Computed values

G0W0 with spin-orbit coupling predicts that ordered CsW1.5Mo1.5Se1.5S1.5 (space group P-6) has a calculated band gap of 0.4 eV. DFT-HSE06 predicts that CuSi2O5 (space group Pnma) has a mean atomic volume of 18 A^3/atom. r2SCAN+rVV10 gives ordered MgSnAs0.5P1.5 (space group C2) a mean atomic volume of 25 A^3/atom. isotropic Eliashberg theory in r2SCAN predicts that ScZr3MoTc7 (space group P3m1) (spin-orbit: if heavy) has a superconducting Tc within the isotropic approximation to Eliashberg theory of 17.4 K. r2SCANh, of the electrons alone, at long wavelengths predicts that Li5Nb5WO18 (space group P1) has a refraction index of 1.985 and an optical anisotropy Δn of 0.390. DFT-r2SCAN gives Li3N (space group Fm-3m) a calculated band gap of 4.4 eV. As measured, Li3N (P6/mmm) has a band gap of 2.2 eV (300 K). an independent-particle absorption spectrum (r2SCAN+rVV10, shifted to HSE06's gap) gives KCdCl3 (space group Pnma) (gap: HSE06, wavelength: 589, thickness: 500) a calculated absorption onset relative to the band gap of 0.19 eV, a refractive index n (λ = 589 nm) of 1.79 and a birefringence value (Δn) at λ = 589 nm of 0.020. When it is measured, the refractive index is 1.7 (powder, at 589 nm, least principal value, grain immersion in white light). Boltzmann equation in PET-MAD, on a structure that the potential relaxed and DFT didn't gives Mg3As2 (space group Ia-3) (temperature: 300) a mean lattice thermal conductivity κL at room temperature (BTE, machine learning potential) of 4.81 W/(m·K), a lattice thermal conductivity along the most conductive direction at room temperature from the Boltzmann transport equation with a machine-learned potential of 4.81 W/(m·K), a Boltzmann-transport lattice thermal conductivity κl along the poorest-conducting direction at room temperature from a machine-learned force field of 4.81 W/(m·K), a max/min LTC anisotropy at room temperature (MLIP-BTE) of 1.00, a κL,avg (300 K, isotopically pure, BTE, MLIP) of 4.84 W/(m·K) and a mean ratio of phonon linewidth to phonon frequency at room temperature from the Boltzmann equation with MLIP force constants of 1.17 %. r2SCAN+rVV10 gives Zn2Ga2Te3(001) (space group I41/amd) a surface formation energy of 0.6 J/m². DFT-PBEsol gives Pb2Be4O7 (space group P63mc) a magnetization M of 0.0 μB/atom. derived from displacements and Berry phases for the dielectric response (r2SCAN) predicts that Gd9Ti6TaO28 (space group P1) has a mean wavenumber of the polar vibrational modes of 64 1/cm. DFT-r2SCAN predicts that MnFeB (space group C2/m) has a heat of formation of -0.2 eV atom⁻¹. DFT-r2SCAN predicts that Ta2Nb2V7Ge (space group P-3m1) has a shear modulus G of 66 GPa and an E of 179 GPa. ensemble Monte Carlo (on r2SCAN's valleys corrected by HSE06) predicts that LaBiO4 (space group Cmc21) (bands: hse06, direction: fastest, kelvin: 300, field: 300, length: 50) (remark: with imaginary phonons left out) has a peak electron drift velocity of 1.42 10⁷ cm/s, a field E at which electron vd reaches 90% of v_max of 350 kV/cm, an electron drift velocity vd at E = 300 kV/cm of 1.21 10⁷ cm/s, an ensemble-averaged electron energy at a field strength of 300 kV/cm of 0.098 eV, an electron ⟨v⟩ over the first 50 nm travelled at F = 300 kV/cm of 1.18 10⁷ cm/s and a MC-simulated electron mobility μn along the applied field of 93 cm²/(V s). Boltzmann equation in r2SCAN+U predicts that Cs5NiO2(O2)2 (space group P-1) has an average phonon linewidth-to-frequency ratio at room temperature from the Boltzmann transport equation with r2SCAN+U of 10.04 %. DFT-PBEsol predicts that Ca2Re8BeB7 (space group P1) has a magnetization M of 0.0 μB/atom. DFT-r2SCAN predicts that RuGe (space group Pm-3m) has a ρ of 10.58 g/cm^3, a cohesive energy of the solid of 5.30 eV atom⁻¹ and a N(EF) of 0.182 per eV per atom. DFT-r2SCAN gives MgMnV(BO3)2 (space group Pnn2) a mean atomic volume of 10 A^3/atom. DFT-r2SCAN predicts that Nb2ReO3(100) (space group P4/mmm) has a surface formation energy of 1.3 J/m². Boltzmann equation in the hybrid HSE06 gives Sc3GaZr3O12 (space group R3) (temperature: 300) an orientationally averaged κph at room temperature from the BTE with HSE06 force constants of 3.58 W/(m·K), a κL along the lowest-κL direction (HSE06, 300 K) of 3.30 W/(m·K), a ratio of maximum to minimum directional lattice thermal conductivity at room temperature from the Boltzmann transport equation with HSE06 of 1.26, a phonon ⟨Γ/ω⟩ at room temperature (HSE06, BTE) of 3.24 % and a κC/(κP + κC) at room temperature (phonon BTE, HSE06) of 23.00 %. HSE06+D3 gives Cu2VTe2 (space group P-3m1) a calculated lowest direct bandgap of 2.11 eV, a ρ of 7.30 g/cm^3 and an energy relative to competing phases of 85 meV/atom. DFT-HSE06 gives RbCuGeS3 (space group P4cc) a heat of formation of -0.7 eV atom⁻¹. DFT-r2SCAN predicts that AuBe2 (space group P63/mmc) has a ρ of 10.88 g/cm^3, an energy relative to competing phases of 43 meV/atom, a cohesive energy of the solid of 3.76 eV atom⁻¹ and a N(EF) of 0.20 per eV per atom. r2SCAN+rVV10 predicts that ZnIr2Se4 (space group Fd-3m) has a shear modulus G of 44 GPa and an E of 116 GPa. Boltzmann equation in the hybrid HSE06 predicts that NiPtS2 (space group Pmna) (temperature: 300) has an orientationally averaged κph at room temperature from the BTE with HSE06 force constants of 51.20 W/(m·K), a lowest directional lattice thermal conductivity at room temperature from the Boltzmann transport equation with HSE06 of 44.99 W/(m·K), a ratio of maximum to minimum directional lattice thermal conductivity at room temperature from the Boltzmann transport equation with HSE06 of 1.30, a phonon ⟨Γ/ω⟩ at room temperature (HSE06, BTE) of 0.29 % and a κC/(κP + κC) at room temperature (phonon BTE, HSE06) of 0.19 %. DFT-r2SCAN gives CsBaSb (space group Pnma) a r2SCAN Boltzmann-transport lattice thermal conductivity κl along the best-conducting direction at room temperature of 1.07 W/(m·K). r2SCAN+rVV10 predicts that MgBi2 (space group Cmcm) has a magnetization M of 0.0 μB/atom. DFT-r2SCAN gives WSi2 (space group Fddd) a mean atomic volume of 13 A^3/atom. As measured, WSi2 (I4/mmm) has a volume of 13.48 Å³/atom (diffraction). r2SCAN's bands fitted to HSE06's (with spin-orbit coupling) predicts that AgInAl4Te8 (space group C2) has a band gap used in the calculation (HSE06 with spin-orbit coupling) of 1.06 eV. DFT-r2SCAN gives PbBiTe4 (space group P-3m1) a magnetization M of 0.0 μB/atom. r2SCAN+rVV10 gives ordered In0.875Al0.125P (space group F-43m) a magnetization M of 0.0 μB/atom. DFT-r2SCAN predicts that Li2Zn3Ge3P4S4 (space group P-4) (temperature: 300) has a r2SCAN Boltzmann-transport lattice thermal conductivity κl along the best-conducting direction at room temperature of 18.26 W/(m·K), an average lattice thermal conductivity κL at room temperature without isotope scattering (Boltzmann transport equation, r2SCAN) of 14.86 W/(m·K), a four-phonon scattering rate of heat-carrying phonons normalized to their total rate at room temperature (Boltzmann equation, r2SCAN functional) of 9.0 %, a thermal-conductivity-weighted median phonon mean free path at room temperature from r2SCAN BTE calculations of 169.3 nm, a phononic thermal conductivity κph parallel to the crystallographic a axis at room temperature from the BTE at the r2SCAN level of 18.26 W/(m·K) and a κ_lat,b (300 K, BTE, r2SCAN) of 18.26 W/(m·K).